Calculated properties

Zn2Cr4CAs (P-3m1)
functional: DFT (r2SCAN)
magnetic moment: 1.29 μB per atom

Zr3Mg5 (I4/mmm), -4.5% biaxial strain in the (001) plane
functional: LAK
calculated band gap: 0.00 eV

Ga13P2 (R-3m)
functional: DFT (r2SCAN)
volume: 22.8 Å³ per atom

ordered Cd0.25Zn0.75Se0.25Te0.75 (Amm2)
functional: hybrid DFT (HSE06)
calculated band gap: 1.18 eV

PdTe (palladium monotelluride) (Fm-3m), +1% biaxial strain in the (001) plane
functional: optB88-vdW
density of states within about 0.2 eV of the Fermi level: 0.669 states/eV per atom
mean Fermi velocity: 8.983 10⁵ m/s
energy relative to the unstrained cell: 2.911 meV/atom
mean in-plane stress, positive in tension: 1.945 GPa

Ca2PbO4 (I4/mmm)
functional: DFT (PBEsol)
remark: without LO-TO splitting
highest zone-center phonon: 667 cm⁻¹

B5PAs3Sb (R3m), +3% biaxial strain in the (10-10) plane
functional: hybrid DFT (HSE06)
strain normal to the (10-10) plane: -0.825 %

B2 TiNi (Pm-3m)
functional: DFT (PBEsol)
density of states within about 0.2 eV of the Fermi level: 1.368 states/eV per atom
mean Fermi velocity: 3.458 10⁵ m/s

FeCu12In3 (P4/mmm), +4.5% uniaxial strain along [100], other dimensions held
functional: DFT (r2SCAN)
magnetic moment: 0.19 μB per atom

CoIr2Zr4 (R-3m), -2% biaxial strain in the (0001) plane
functional: DFT (PBEsol)
volume: 18.6 Å³ per atom

Na2PdI6 (R-3)
functional: PET-MAD-S 1.6+D3(BJ) (machine-learned potential)
formation energy: -0.97 eV per atom

Mg2GeO4 (magnesium orthogermanate) (C2/m), on the lattice of Mg2SnO4
functional: DFT (r2SCAN)
extinction coefficient at 589 nm: 0.000

ZnCoMn2C (P4/mmm)
functional: DFT (PBEsol)
remark: without LO-TO splitting
highest zone-center phonon: 718 cm⁻¹

VZrHfTe6 (R3)
functional: MGGAC
magnetic moment: 0.19 μB per atom

Lu2NO (P4/mmm)
functional: DFT (r2SCAN)
density: 12.11 g/cm³
mean distance to the nearest neighbour: 2.348 Å

Fe5Si (P-3m1), +0.5% biaxial strain in the (0001) plane
functional: r2SCAN+rVV10
magnetic moment: 2.08 μB per atom

Hg2SnGeSb3P (P1), at 4 GPa
functional: DFT (r2SCAN)
volume: 28.5 Å³ per atom

Cu5AgTa2Ti2 (P4mm)
functional: WC
magnetic moment: 0.05 μB per atom

Zn5Te2SSe2 (P1), P1 order with 67% unlike pairs
functional: Stillinger-Weber (force field)
volume: 24.5 Å³ per atom

AuSbSe (C2/m)
functional: DFT (LDA)
calculated band gap: 0.00 eV

GeAs2 (germanium diarsenide) (Pbam)
functional: rev-vdW-DF2
hole mass (harmonic mean over directions): 0.333 m_e

WMo2CrC4 (Cm)
functional: MACE-MPA-0 (machine-learned potential)
bulk modulus: 364 GPa

Rh3V (Pm-3m), -1.6% biaxial strain in the (001) plane
functional: DFT (PBEsol)
volume: 13.0 Å³ per atom
observed: unstrained Rh3V (Pm-3m): volume = 13.55 Å³/atom (diffraction)

Bi2PrCd3 (P-3m1)
functional: DFT (PBEsol)
density of states within about 0.2 eV of the Fermi level: 1.576 states/eV per atom
spin polarisation near the Fermi level: 77.12 %
largest spin moment on one atom: 2.175 μB